Calculated properties

Formula	Symmetry	System	Theory	V/N [Å³/atom]	expt.
ScSbSe₂Te	R3m	-	PBE+D3(BJ)	26.2	-
NbWS₂Se₂	P6̄m2	+2% (0001) biaxial strain	PBE+D3(BJ)	19.8	-
MnRuAs	P6̄2m	+3% (0001) biaxial strain	SevenNet-l3i5 (machine-learned potential)	15.2	unstrained MnRuAs (P-62m): volume 14.76 Å³/atom (diffraction)
AlGa2As3	Imm2	-	PBE	23.6	-
TlPbI₂Br	P4/mmm	P = 6 GPa	PBE	38.6	-
Tl₃AsO₃	R3m	-	r2SCAN	21.0	-
ZrSi₄CGe₄	R3m	-	rev-vdW-DF2	19.6	-
tetratantalum hafnium pentacarbide (HfTa₄C₅)	Immm	ε_[001] = -0.5%, uniaxial	MACE-MPA-0 (machine-learned potential)	11.4	-
LiTi2Fe6O13	P1	-	PBE+U	11.6	-
ordered ZnS₀.₅Se₀.₅	P3m1	-0.8% (0001) biaxial strain	PBEsol	20.6	-
PbBeS2	P-6m2	-	r2SCAN+rVV10	24.7	-
GdFe4Al8	I4/mmm	-	PBEsol	14.2	-
HfPtSe₄	C2/m	-1% (100) biaxial strain	vdW-DF-C09	22.3	-
YInGaN₃	I4mm	-	PBE	12.8	-
CaMnSO2	P4/mmm	at 2 GPa	MACE-MPA-0 (machine-learned potential)	14.3	-
Al2AsSb	R3m	+1.6% biaxial strain in the (10-10) plane	LDA	25.8	-
HfTa2Nb3C6	Cm	+3% biaxial strain in the (100) plane	PET-MAD-S 1.6 (machine-learned potential)	11.8	-
GdRuSi₃	Pm3̄m	-	PBE+U	16.5	-
CoMnB₂	Amm2	-	SevenNet-l3i5 (machine-learned potential)	7.9	-
CsW₃Cl₉	P3̄	+1.6% (0001) biaxial strain	PBEsol	26.7	-
BaAl₂HfO₆	I4̄2m	-	MACE-MPA-0 (machine-learned potential)	11.1	-
Ge3Si5	Pm	-	GFN1-xTB (tight binding)	22.8	-
4H-germanium carbide	-	-2% (0001) biaxial strain	r2SCAN	11.5	-
Hg₃S₂Se	P3̄m1	-	PBE	22.6	-